formula	space group	case	theory	remark	result	expt.
Pt-Ni-Al compound Pt3Ni2Al	Cmmm	(010) face, film thickness 11.6 Å	PBEsol+DMFT	-	long-time d-shell moment in the paramagnet (maximum over sites) 0.718 μB; highest instantaneous on-site magnetic moment of the d electrons 1.062 μB; quasiparticle mass enhancement 2.040	-
epsilon-InSe	P-6m2	2D sheet, 3L	HSE06@PBE	-	calculated direct gap E_g,dir 1.457 eV	InSe (P-6m2): optical gap 1.9 eV (film, 2 layers, 300 K, photoluminescence)
SnY8Sb3Te4	R-3m	neutral vacancy on the Sb sublattice (V(Sb)), 32-atom host supercell, chemical potentials taken from the elemental phases	mBEEF	doubtful: it includes the strain energy of another functional's geometry	ΔE_f 3.65 eV	-
In4RbKCs2O4	P1	-	HSE	-	energy of mixing ΔE_mix (reference states: CsRbIn2O2 and CsKIn2O2, both in space group Cm) 0.601 meV per atom	-
Mo3Ge4Si2	C2/m	Ga substitutional on Ge (Ga(Ge)) (next to 3 Ge, 5 Mo and 2 Si), 1 of 12 replaced	r²SCAN	-	energy of substitution -0.16 eV	-
Co2SrPAs (100)	I4mm	film thickness 7.6 Å	GGA-PBEsol	-	work function φ 4.03 eV	-
U-Bi compound UBi2	P4/nmm	(101) face, film thickness 7.9 Å	rVV10	not the ground state; doubtful	density of states N(E) averaged over approximately E_F ± 0.2 eV 1.403 states/eV per atom; electron spin polarization in an energy window around E_F 0.66 %; max. atomic spin moment m_s 2.380 μB	-
Ag3TeSe3Br	R3m	Sb substitutional on Se (Sb(Se)), 1 of 12 replaced	r²SCAN	-	cell length a 8.240 Å; length of lattice vector c 11.97 Å; average nearest-neighbor distance at the 4-coordinate dopant site 2.742 Å; ΔV_atom/V_atom 0.780 %	-
barium platinum silicide BaPtSi3	I4mm	(100) face, film thickness 8.8 Å	HSE	doubtful: it includes the strain energy of another functional's geometry	surface energy γ 0.89 J m⁻²	-
tantalum niobium vanadium carbide Ta3NbV2C6	P4mm	Zr substitutional on vanadium (Zr(V)) (site 1 of 2), 1 of 8 replaced	r²SCAN	-	cell length a 3.119 Å; length of lattice vector c 13.17 Å; average nearest-neighbor distance at the 6-coordinate dopant site 2.258 Å; ΔV_atom/V_atom 1.440 %	-
PtAl4Si	R-3m	(10-10) surface, 3.7 Å film	N12	-	density of states N(E) averaged over approximately E_F ± 0.2 eV 0.405 states/eV per atom	-
TaWSe3Te	P3m1	-	HSE03	-	density of states N(E) averaged over approximately E_F ± 0.4 eV 0.353 states/eV per atom	-
cesium rubidium bromide CsRb4Br5	I4/mmm	(001) face, film thickness 17.3 Å	r2SCAN+D3(BJ)	-	electron affinity χ 1.12 eV	-
magnesium lanthanum iridium germanide MgLaIrGe2	-	film with its surfaces parallel to the (100) planes, thickness of about 12 Å, with substitution of the outermost La by Sc	HISS	-	work function φ 3.92 eV	-
inverse Heusler CoFe2Si	F-43m	-	PBEsol+DMFT	-	long-time d-shell moment in the paramagnet (maximum over sites) 2.407 μB; highest instantaneous on-site magnetic moment of the d electrons 2.651 μB	-
Nb3Ta5C2N2	P3m1	Sb substitutional on Nb (Sb(Nb)) (site 1 of 3), 1 of 12 replaced	r²SCAN	-	density of states N(E) averaged over approximately E_F ± 0.4 eV 0.380 states/eV per atom	-
MgBeZn2O4	I-42m	(100) surface, 4.4 Å film	GGA-PBEsol	-	surface energy γ 2.69 J m⁻²	-
molybdenum tungsten osmium telluride MoW3Os2Te8	P1	-	r²SCAN	-	V/N 26.0 Å^3/atom	-
mercury zinc oxide HgZn2O3	Fdd2	-	DFT-LDA	-	calculated highest occupied to lowest unoccupied eigenvalue gap 0.022 eV	-
Pu4SeS3	Pm-3m	-	DFT-LDA	-	density of states N(E) averaged over approximately E_F ± 0.4 eV 2.870 states/eV per atom; electron spin polarization in an energy window around E_F 87.20 %; max. atomic spin moment m_s 4.851 μB	-
rubidium potassium calcium hydride RbKCaH4	I4mm	-	AM05	-	calculated largest gap near E_F 3.260 eV; calculated highest occupied to lowest unoccupied eigenvalue gap 3.260 eV	-
Co2CaB2N (100)	I4/mmm	film thickness 3.4 Å	r²SCAN	-	density of states N(E) averaged over approximately E_F ± 0.2 eV 0.462 states/eV per atom; electron spin polarization in an energy window around E_F -6.31 %; max. atomic spin moment m_s 1.326 μB	-
molybdenum boride MoB	C2/c	Zr substitutional on Mo (Zr(Mo)), 1 of 14 replaced	PET-OMat-S (machine-learned potential)	-	energy of substitution -0.46 eV	-
magnesium mercury selenide Mg2HgSe3	Cc	-	rev-vdW-DF2	-	electron effective mass m* 0.14 m0	-